DFT results

* rubidium cobalt trichloride (Pm3̄m): r2SCAN meta-GGA largest atomic moment 2.61 μB, magnetisation 0.00 T, lead of parallel spins over the best other order -39 meV per magnetic atom [expt.: RbCoCl3 (P63/mmc): ordered moment = 3.19 μB (for Co, 1.5 K, neutron powder diffraction)]
* Pb₃Cr₂O₈ (C2/c): r²SCAN+U largest atomic moment 0.79 μB, magnetisation 0.12 T, lead of parallel spins over the best other order 2 meV per magnetic atom